Crystal	Space group	experimental value	Functional	Remark	Result
PdPb₂	No. 140	-	r²SCAN	-	ρ 12.20 g/cm³; signed distance to the hull of all other phases (positive above) -4 meV per atom; atomisation energy per atom 3.46 eV atom⁻¹; N(E_F) 0.50 per eV per atom
NaCu₃S₂	No. 12	-	r²SCAN+rVV10	without LO-TO splitting	highest optical phonon frequency at Γ 331 cm⁻¹
NiGe(OH)₆	No. 146	-	r²SCAN+U+rVV10	-	ρ 3.83 g/cm³; signed distance to the hull of all other phases (positive above) 4 meV per atom
MgFeMo₂O₈	No. 12	-	r²SCAN+U	-	formation enthalpy -2.12 eV atom⁻¹
Cs2Au2Se3	C2/c	volume 33.66 Å³/atom (diffraction)	GGA-PBE	-	average volume per atom 37.4 Å3/atom
NdMg₃Pt₃In₃	No. 187	-	r²SCAN	-	average volume per atom 21.0 Å3/atom
LuZn₂Al₂	No. 65	-	r²SCAN	-	net spin moment 0.00 μB/atom
Mg6O5(OH)2	R-3m	-	r²SCAN+rVV10	-	formation enthalpy -2.64 eV atom⁻¹
magnesium sulfide	No. 223	-	r²SCAN	-	net spin moment 0.00 μB/atom
RbLiMnO₂	No. 119	-	r²SCAN	-	maximum local moment m_max 3.77 μB; magnetization 0.00 T; energy advantage of parallel spin alignment over the best alternative arrangement -157 meV per magnetic atom
Fe₅Cl₁₄	No. 2	-	r²SCAN+rVV10	-	formation enthalpy -1.15 eV atom⁻¹
MnPdCl6	P-31c	-	r²SCAN+U+rVV10	-	calculated lowest direct bandgap 1.00 eV
NaBaAl₂Si₂	No. 164	-	r²SCAN	-	formation enthalpy -0.25 eV atom⁻¹
CsCl-type potassium chloride	-	KCl (Fm-3m): band gap 8.68 eV (from Wannier series limit, n=1 and 2 lines, optical exciton series)	HSE06	-	calculated energy band gap 6.52 eV
BiCd₂I₇	No. 2	-	r²SCAN+rVV10	-	average volume per atom 42.1 Å3/atom
NdOs₂Si₂	No. 139	-	r²SCAN	4f moments left out	net spin moment 0.00 μB/atom
LuVB₄	No. 191	-	r²SCAN	-	average volume per atom 9.2 Å3/atom
MgNi4O5	R-3m	-	r²SCAN+U	-	formation enthalpy -1.60 eV atom⁻¹
LiAcSe₂	No. 166	-	r²SCAN	-	average volume per atom 28.2 Å3/atom
KMn2Zn2As3	P-4m2	-	r²SCAN	-	formation enthalpy -0.48 eV atom⁻¹
V₇O₆F₂	No. 166	-	r²SCAN+U+rVV10	-	ρ 5.26 g/cm³; signed distance to the hull of all other phases (positive above) 27 meV per atom
La₂HfN₂Se₂	No. 139	-	r²SCAN+rVV10	-	average volume per atom 19.9 Å3/atom
Li₆LaSb₃	No. 166	-	r²SCAN+rVV10	-	ρ 4.37 g/cm³; signed distance to the hull of all other phases (positive above) 1 meV per atom; atomisation energy per atom 3.14 eV atom⁻¹
Ce₃Pt₂	No. 148	-	r²SCAN	-	formation enthalpy -0.97 eV atom⁻¹
bismuth oxyiodide	No. 63	BiOI (P4/nmm): band gap 1.78 eV (p-type)	HSE06	-	calculated energy band gap 2.27 eV
Ag₃AuTe₂	No. 4	-	r²SCAN+rVV10	-	formation enthalpy -0.05 eV atom⁻¹
KRhIrSb2	P4/nmm	-	r²SCAN	-	net spin moment 0.00 μB/atom
Bi₄GeTe₇	No. 164	density 7.638 g/cm³ (trigonal, calculated from lattice parameters)	r²SCAN+rVV10	-	ρ 7.44 g/cm³; signed distance to the hull of all other phases (positive above) 11 meV per atom; atomisation energy per atom 2.87 eV atom⁻¹
demicheleite-(Br) (BiSBr)	Pnma	volume 26.00 Å³/atom (diffraction)	r²SCAN+D4	-	average volume per atom 27.8 Å3/atom
Cd₃GaSb₃	No. 8	-	r²SCAN+rVV10	-	ρ 6.20 g/cm³; signed distance to the hull of all other phases (positive above) 140 meV per atom; atomisation energy per atom 2.17 eV atom⁻¹; N(E_F) 0.24 per eV per atom
Ti2Co3Si	P63/mmc	-	r²SCAN	-	bulk modulus K 214 GPa
NaNb(AsO₄)₂	No. 12	-	r²SCAN+rVV10	-	net spin moment 0.00 μB/atom